Calculated properties

Task: estimate the Stillinger-Weber (force field) result for 4H-zinc(II) sulfide [P63mc] (-0.5% (11-20) biaxial strain).
Answer: volume 19.7 Å³ per atom
Measurements on unstrained ZnS (4-layer polytype, P63mc) find a volume of 19.81 Å³/atom (diffraction).

Task: estimate the GFN1-xTB (tight binding) result for trigonal Mo2S8Zr [P-3m1].
Answer: volume 24.1 Å³ per atom

Q: What does DFT-r2SCAN give for CrPt [P4/mmm]?
A: The volume is 14.4 Å³ per atom.

Task: estimate the DFT-r2SCAN result for Nb5Ag [Cmmm] (+1.6% uniaxial strain along [001]).
Answer: volume 17.9 Å³ per atom

Task: estimate the DFT-r2SCAN result for Ta5Cr2 [R-3m].
Answer: volume 16.2 Å³ per atom

Q: What does PET-MAD-S 1.6 (machine-learned potential) give for tetragonal La2Mg [I4/mmm] (external pressure of 4.5 GPa) (remark: doubtful: it relaxed to a cell whose proportions differ from the given one's by over 8%)?
A: The volume is 28.5 Å³ per atom.

Q: What does DFT-PBEsol give for monoclinic Cu3Se2Tl [C2/m] (-1.5% (001) biaxial strain)?
A: The volume is 18.6 Å³ per atom.

Q: What does DFT-PBEsol give for trigonal lanthanum lutetium oxide [P3m1] (under uniaxial strain of +0.75% in the [11-20] direction)?
A: The volume is 14.3 Å³ per atom.

Q: What does DFT-r2SCAN give for trigonal Au2CoCuSn4 [P3m1]?
A: The volume is 20.0 Å³ per atom.

Q: What does DFT-PBEsol give for trigonal Fr2H6Zr [P-3m1]?
A: The volume is 19.4 Å³ per atom.

Q: What does DFT-PBEsol give for monoclinic PSe3Sn2Te [C2]?
A: The volume is 27.3 Å³ per atom.

Task: estimate the SevenNet-0 (machine-learned potential) result for cubic BiO6ScSr2 [Fm-3m].
Answer: volume 14.6 Å³ per atom

Q: What does DFT-HSE06 give for tetragonal MoNb8 [I4/mmm]?
A: The volume is 17.5 Å³ per atom.

Q: What does TM give for ε-NbN [P63/mmc]?
A: The volume is 10.8 Å³ per atom.
Experiment gives NbN (Fm-3m) a volume of 10.47 Å³/atom (diffraction).

Task: estimate the Stillinger-Weber (force field) result for orthorhombic S3Se4Zn7 [Imm2].
Answer: volume 21.5 Å³ per atom

Q: What does PET-OMat-S (machine-learned potential) give for orthorhombic Si3Ti2Zr3 [Cmcm] (-0.5% (100) biaxial strain)?
A: The volume is 17.9 Å³ per atom.

Q: What does PET-OMat-S (machine-learned potential) give for HfNiGa [P-62m] (+3% biaxial strain in the (0001) plane)?
A: The volume is 15.7 Å³ per atom.

Q: What does DFT-HSE06 give for Ca3Al3Sn2NbO14 [P321]?
A: The volume is 12.8 Å³ per atom.

Q: What does r2SCAN+D3(BJ) give for trigonal ordered SnS1.2Te0.8 [P3m1] (-1.6% (0001) biaxial strain)?
A: The volume is 26.1 Å³ per atom.

Q: What does DFT-r2SCAN give for orthorhombic Cu5Pd2Pt [Cmmm]?
A: The volume is 13.0 Å³ per atom.

Q: What does DFT-r2SCAN give for cubic GaLa [Pm-3m]?
A: The volume is 26.8 Å³ per atom.

Q: What does PET-OMat-S (machine-learned potential) give for trigonal C2SiTa [P3m1]?
A: The volume is 12.4 Å³ per atom.

Task: estimate the DFT-PBEsol result for Sc5AgSeS7 [R3m].
Answer: volume 21.7 Å³ per atom

Q: What does r2SCAN+D3(BJ) give for triclinic C14H8Fe2N6O4S4 [P-1]?
A: The volume is 12.6 Å³ per atom.
In experiments on it, the volume is 12.81 Å³/atom (273 K, diffraction).